Calculated properties

GGA-PBEsol run on SrLiZn (P4/nmm) finished: electronic density of states near the Fermi level (within about 0.2 eV) = 0.825 states/eV per atom, Hill-averaged shear modulus GH = 9.13 GPa, modulus of elasticity (Hill average) = 24.20 GPa, elastic stiffness coefficient c11 = 35.19 GPa, elastic stiffness coefficient c12 = 17.09 GPa, elastic stiffness coefficient c13 = 19.92 GPa
EV93 run on CsRbH2S2 (Pm) (remark: doubtful) finished: direction-averaged hole mass mh (harmonic mean) = 1.431 m0
GGA-PBEsol run on NiB (C2/m) finished: volume = 8.6 Å^3/atom [experiment: NiB (Cmcm): volume = 8.02 Å³/atom (diffraction)]
SCAN run on ScCu3Ga2O6 (P-3m1), on the lattice of ScCu3In2O6 finished: calculated VBM–CBM gap = 0.51 eV
r2SCAN+D3(BJ)-ATM run on rhombohedral LaAlPAs (No. 160) finished: minimum optical phonon frequency ω_min at the Γ point (imaginary modes negative) = -37.77 cm-1, mean clamped-ion dielectric constant = 9.351, long-wavelength refractive index n∞ averaged over polarisation directions = 3.058
HSE run on cubic LiNbOsSn (No. 216) finished: frequency of the highest optical mode at Γ in the computed cell = 423.9 cm-1
GGA-PBEsol run on Ga4GeO4 (I-4) finished: minimum optical phonon frequency ω_min at the Γ point (imaginary modes negative) = 108.4 cm-1
SevenNet-l3i5 (machine-learned potential) run on monoclinic Lu₂ZrO₅ (No. 15) (remark: without LO-TO splitting) finished: highest phonon wavenumber at q = 0 (without LO–TO splitting) = 676 cm-1
WC run on monoclinic Mg₂Pd₂Al (No. 12) finished: calculated VBM–CBM gap = 0.00 eV
PET-MAD-S 1.6 (machine-learned potential) run on trigonal Rh₂CuAl₃ (No. 156) finished: minimum optical phonon frequency ω_min at the Γ point (imaginary modes negative) = 71.68 cm-1
TM run on cubic Zr₂PdAu (No. 225) finished: E_form = -0.47 eV/atom
r²SCAN run on monoclinic SrPbC₄N₄S₄ (No. 5) (remark: doubtful) finished: direction-averaged hole mass mh (harmonic mean) = 1.136 m0
r2SCAN+D3(BJ) run on cubic germanium tetrafluoride (GeF₄) (No. 217), at 2 GPa finished: volume = 13.6 Å^3/atom [experiment: GeF4 (I-43m) at ambient pressure: volume = 16.50 Å³/atom (diffraction)]
PET-OMat-S+D3(BJ) (machine-learned potential) run on cubic LiTiRuAs (No. 216) finished: polycrystalline P-wave velocity = 6.004 km s⁻¹, shear sound speed (polycrystalline) = 3.215 km s⁻¹, θD from the mean sound velocity = 452.8 K
GGA-PBEsol run on rhombohedral Mg₂NiAg₃ (No. 166) (remark: without LO-TO splitting) finished: highest phonon wavenumber at q = 0 (without LO–TO splitting) = 287 cm-1
vdW-DF3-opt2 run on tetragonal Sr₂Ca₂Ru₄Si₃Ge (No. 107) finished: E_form = -0.59 eV/atom
SevenNet-l3i5 (machine-learned potential) run on Ga2Al3P3N2 (R3m) finished: compression modulus = 92 GPa
GGA-PBEsol run on monoclinic Au₂GeS₃ (No. 9) finished: θD from the mean sound velocity = 165.6 K
GGA-PBEsol run on orthorhombic TiIr (No. 65) finished: minimum optical phonon frequency ω_min at the Γ point (imaginary modes negative) = 100.9 cm-1
BLYP run on tetragonal Y₄ZnGa₃ (No. 123) finished: electronic density of states near the Fermi level (within about 0.2 eV) = 0.598 states/eV per atom
PET-OMat-S (machine-learned potential) run on Ag2GeSTe2 (Cmc21) (remark: without LO-TO splitting) finished: highest phonon wavenumber at q = 0 (without LO–TO splitting) = 295 cm-1
HSE run on tetragonal TiNbMoGa (No. 99) finished: electronic density of states near the Fermi level (within about 0.2 eV) = 0.249 states/eV per atom, average vF = 3.013 10⁵ m/s, Hill-averaged shear modulus GH = 89.26 GPa, modulus of elasticity (Hill average) = 228.9 GPa, elastic stiffness coefficient c11 = 312.3 GPa, elastic stiffness coefficient c12 = 116.4 GPa
r²SCAN run on trigonal MgBe₂F₆ (No. 162) finished: minimum optical phonon frequency ω_min at the Γ point (imaginary modes negative) = 143.0 cm-1, mean clamped-ion dielectric constant = 2.114, long-wavelength refractive index n∞ averaged over polarisation directions = 1.454, ne − no = -0.015
r²SCAN run on monoclinic MoNb₂N₃ (No. 8) finished: dimensionless electron–phonon coupling λel-ph = 0.526, average distance an electron travels between collisions at 300 K = 5.029 nm
optB86b-vdW run on orthorhombic In₃AlAs₂Sb₂ (No. 35) (remark: doubtful: it includes the strain energy of another functional's geometry) finished: E_form = -0.14 eV/atom
r²SCAN run on Ta2Nb2Mo3Pt (Pmmm) finished: volume = 16.7 Å^3/atom
rev-vdW-DF2 run on RuRh2Pt (I-4m2) finished: volume = 14.2 Å^3/atom
r²SCAN run on TiPd5Si4 (P4/mmm) finished: electronic density of states near the Fermi level (within about 0.2 eV) = 0.475 states/eV per atom, spin polarisation of the electronic states near the Fermi level = 2.85 %, largest on-site spin moment = 0.920 μB
MS-B86bl run on hexagonal MgNiP (No. 194) finished: electronic density of states near the Fermi level (within about 0.2 eV) = 0.543 states/eV per atom
HSE run on rhombohedral perovskite lanthanum gallate finished: volume = 11.7 Å^3/atom [experiment: volume = 11.91 Å³/atom (diffraction)]
HSE run on trigonal SrSc₂ZrO₆ (No. 164) finished: calculated minimum direct energy gap = 4.856 eV
rVV10 run on monoclinic MoSSe (No. 11) finished: E_form = -0.68 eV/atom